Simulation summary

| Formula | Space group | Functional | Mean atomic volume [A^3/atom] | measured |
|---|---|---|---|---|
| cubic BiI (bismuth monoiodide) | Pm-3m | PBE+D3(BJ) | 31.5 | BiI (C2/m): volume = 39.78 Å³/atom (diffraction) |